NaTa3O8 (Ibam): theory against experiment

Volume
- calculated, r²SCAN: 11.04 Å³/atom
- expt.: 11.05 Å³/atom (diffraction)